Computed values

compound; symmetry; system; theory; remark; result; measured
monoclinic Sr₂Ca₂Cd₂As₂SbP; Cm, monoclinic; -; PBEsol; doubtful; "mean electronic relative permittivity 11.19; long-wavelength refractive index (mean over directions) 3.345"; -
ScAgSSe; R3m; -; PET-MAD-S 1.6 (machine-learned potential); -; bulk modulus 65 GPa; -
W2Mo2S7Se; P3m1; -; optB88-vdW; -; mean electron mass 0.66 m_e; -
cubic YMnCo₄; F4̄3m, cubic; -; HSE06; -; "density of states within about 0.2 eV of the Fermi level 0.323 states/eV per atom; spin polarisation near the Fermi level 5.56 %; largest spin moment on one atom 4.213 μB"; -
hexagonal MgRhZn; P6̄2m, hexagonal; -; PBEsol; -; "density 6.777 g/cm³; mean distance to the nearest neighbour 2.570 Å; lattice constant a 6.434 Å; lattice constant c 3.949 Å; mean distance from the Zn site to its 12 nearest neighbours 2.801 Å"; -
BaMoO4; Cmcm; -; LDA; without LO-TO splitting; top optical phonon 906 cm-1; BaMoO4 (I41/a): highest zone-centre phonon 892 cm⁻¹ (spontaneous Raman)
CrSi2; Fddd; -; PBEsol; -; lowest optical phonon at the zone centre (negative if imaginary) 182.7 cm⁻¹; -
tetragonal CdVPd₂; P4/mmm, tetragonal; fixed MgVPd₂ cell; r2SCAN; -; "density of states within about 0.2 eV of the Fermi level 0.737 states/eV per atom; mean Fermi velocity 3.923 10⁵ m/s; Drude plasma energy (mean over directions) 5.232 eV; Drude plasma energy (in the basal plane) 5.115 eV; Drude plasma energy (along c) 5.458 eV; resistivity times mean free path, ρλ (mean over directions) 8.896 10⁻¹⁶ Ω m²"; -
Ti3W; Amm2; -; PET-OMat-S (machine-learned potential); -; volume 17 Å³/atom; -
hexagonal Y₃NiLi₂Al₃; P6̄2m, hexagonal; -; r2SCAN+rVV10; -; volume 20 Å³/atom; -
H3OCl; R3m; -; r2SCAN+D3(BJ); -; lowest optical phonon at the zone centre (negative if imaginary) 181.9 cm⁻¹; -
rhombohedral ordered AlP₀.₄As₀.₆; R3m, rhombohedral; -; optB88-vdW; -; mean electron mass 0.33 m_e; -
rhombohedral CsLuTe₂; R3̄m, rhombohedral; -; r2SCAN+D3(BJ); doubtful: it includes the strain energy of another functional's geometry; energy of formation -1.6 eV/atom; -
α-Sn; Fd-3m; -2.4% biaxial strain in the (001) plane; LDA; -; "density of states within about 0.2 eV of the Fermi level 0.062 states/eV per atom; energy relative to the unstrained cell 8.153 meV/atom; mean in-plane stress, positive in tension -1.667 GPa"; -
rhombohedral SnTe₂; R3̄m, rhombohedral; -; LDA; -; lowest optical phonon at the zone centre (negative if imaginary) 76.88 cm⁻¹; -
tetragonal MgY₂SiO₆; I4/m, tetragonal; fixed MgLa₂SiO₆ cell; PBEsol; without LO-TO splitting; top optical phonon 719 cm-1; -
monoclinic ScGa₂Cu₃O₆; C2/m, monoclinic; -; r2SCAN; -; "mean lattice thermal conductivity at 300 K 19.68 W/(m K); mean lattice thermal conductivity at 300 K with a single isotope of each element 19.92 W/(m K)"; -
monoclinic RbTaSBr₄; C2, monoclinic; -; rVV10; -; volume 31 Å³/atom; -
cubic VCu; Pm3̄m, cubic; -; HSE06; without LO-TO splitting; top optical phonon 214 cm-1; -
tetragonal Gd₃HfO; P4̄m2, tetragonal; -; PBEsol+U; -; net moment 0.0 μB/atom; -
antiperovskite Ca₃AuN; -; -; optB88-vdW; without LO-TO splitting; top optical phonon 317 cm-1; -
monoclinic TaNi; P2₁/m, monoclinic; -; HSE06; -; computed band gap 0.0 eV; -
orthorhombic YRhIn₂; Cmcm, orthorhombic; -; HSE06; -; volume 22 Å³/atom; -
monoclinic ordered LaSn₀.₂₅Ge₀.₇₅; Cm, monoclinic; (010)-plane biaxial strain: -2%; r2SCAN; without LO-TO splitting; top optical phonon 172 cm-1; -
monoclinic MnVCo₆Ga₄; C2/m, monoclinic; -; PBEsol+SOC; -; net moment 0.5 μB/atom; -
SrMg2AuAg; Fmm2; -; SCAN+rVV10; -; density of states within about 0.4 eV of the Fermi level 0.464 states/eV per atom; -
cubic CaSc₂O₄; Fd3̄m, cubic; -; PET-MAD-S 1.6 (machine-learned potential); -; volume 13 Å³/atom; CaSc2O4 (Pnma): volume 11.80 Å³/atom (diffraction)
trigonal Ta₃ZrW₂C₃; P3m1, trigonal; -; HSE06; -; computed band gap 0.0 eV; -
Ni2CuIn; P4/mmm; -; SevenNet-0 (machine-learned potential); -; energy of formation -0.1 eV/atom; -
monoclinic RbIBr; C2/m, monoclinic; -; PBEsol; -; "shear modulus (Hill average) 3.98 GPa; Young's modulus (Hill average) 10.45 GPa; highest zone-centre vibration of the computed cell 178.3 cm⁻¹; Poisson's ratio (Hill average) 0.312; longitudinal speed of sound in a polycrystal 1.992 km/s; transverse speed of sound in a polycrystal 1.040 km/s"; -
orthorhombic HgAs₂; Pna2₁, orthorhombic; -; PET-OMat-S (machine-learned potential); -; elastic Debye temperature 170.0 K; -
monoclinic KSeO₂Cl; P2₁/m, monoclinic; -; PBEsol; -; volume 23 Å³/atom; -